DFT results

At the rev-vdW-DF2 level, the Hf_Sr defect in rhombohedral Ba1 Ge1 Rh1 Sr1 [R3m, no. 160] (site fraction 1/7) shows a density of states within about 0.4 eV of the Fermi level of 0.879 states/eV per atom.

According to WC, orthorhombic As5 B4 Ga1 [Imm2, no. 44] (remark: doubtful) has a hole mass (harmonic mean over directions) of 0.255 m_e.

At the HSE06 level, trigonal Be2 Mg1 P2 [P3̄m1, no. 164] shows a lattice constant a of 3.634 Å, a lattice constant c of 6.198 Å, a density of 2.443 g/cm³, a mean distance to the nearest neighbour of 2.293 Å and a shortest distance between two atoms of 2.198 Å. Measurements on Be2 Mg1 P2 (P-3m1) find a = 3.65, c = 6.222 Å (Guinier X-ray powder diffraction).

According to AM05, the neutral Va_I defect (next to 2 Ga, 3 K and 1 Na) in monoclinic Ga1 I4 K2 Na1 [P2/m, no. 10] (32-atom cell, chemical potentials of the pure elements) (remark: doubtful: it includes the strain energy of another functional's geometry) has a formation energy of 3.02 eV.

According to r²SCAN, the (001) facet of tetragonal Hf1 Nb1 Sn1 [I4/mmm, no. 139] (film thickness 15.2 Å) has a work function of 3.72 eV.

At the HISS level, the (110) facet of tetragonal Al4 V5 [I4/mmm, no. 139] (film thickness 6.1 Å) shows a density of states within about 0.2 eV of the Fermi level of 0.593 states/eV per atom.

According to HSE06+SOC, the Sn_Sb defect in monoclinic Cl6 Li1 Sb1 Tl2 [C2/m, no. 12] (site fraction 1/4) has a calculated widest gap near the Fermi level of 1.518 eV, a calculated gap between filled and empty levels of 0.952 eV, a net spin moment of the cell of 1 μB, a largest spin moment on one atom of 0.365 μB and a largest orbital moment on one atom, in size of 0.001 μB.

According to r²SCAN+D3(BJ), the neutral Hᵢ defect in monoclinic Hf3 Pt1 Se8 [C2/m, no. 12] (36-atom cell, chemical potentials of the pure elements) has a formation energy of 0.83 eV.

According to HSE06, the neutral Va_I defect (site 1 of 2) in monoclinic Ge1 I2 Sr4 Te1 [P2/m, no. 10] (32-atom cell, chemical potentials of the pure elements) (remark: doubtful: it includes the strain energy of another functional's geometry) has a formation energy of 3.60 eV.

At the HSE06 level, the Nb_Se defect in monoclinic Cu1 O4 Se1 [C2/c, no. 15] (site fraction 1/6) shows a calculated gap between filled and empty levels of 0.135 eV, a net spin moment of the cell of 5 μB and a largest spin moment on one atom of 0.769 μB.

According to r²SCAN+SOC, the (10-10) surface of Ti2TaRu6Al3 [P-3m1] (7.4 Å film) (remark: doubtful: it includes the strain energy of another functional's geometry) has a surface energy of 2.92 J/m2.

At the HSE06 level, the O_N defect (site 4 of 4) in monoclinic ordered Ga₀.₂₅Al₀.₇₅N [Cc, no. 9] (site fraction 1/16) shows a calculated widest gap near the Fermi level of 3.655 eV and a calculated gap between filled and empty levels of 0.000 eV. As measured, Ga0.25Al0.75N (alloy, P63mc) has a band gap of 5.2 eV (film, doped, 295 K, photoluminescence).

At the r²SCAN level, the In_Al defect in hexagonal Al1 Au1 [P6̄m2, no. 187] (3.7% In doping) shows a lattice constant a of 3.932 Å, a lattice constant c of 2.802 Å, a mean distance from the doped site to its 8 nearest neighbours of 2.815 Å and a change in volume per atom of 0.759 %.

At the SCAN+rVV10 level, the neutral Va_Ta defect (next to 5 Si, 4 Ta and 6 Ti) in orthorhombic Si6 Ta5 Ti5 [Amm2, no. 38] (32-atom cell, chemical potentials of the pure elements) (remark: doubtful: it includes the strain energy of another functional's geometry) shows a formation energy of 3.10 eV.

At the HSE12 level, the (100) facet of monoclinic Ca1 Cl6 Cs1 Mn1 [C2, no. 5] (film thickness 13.8 Å) shows a net magnetic moment of 0.44 μB/atom.

At the PET-OMat-S (machine-learned potential) level, Fe substituting for Co in Mg2RuCoSb2 [C2/c] (1 in 4) shows a substitution energy of 0.32 eV.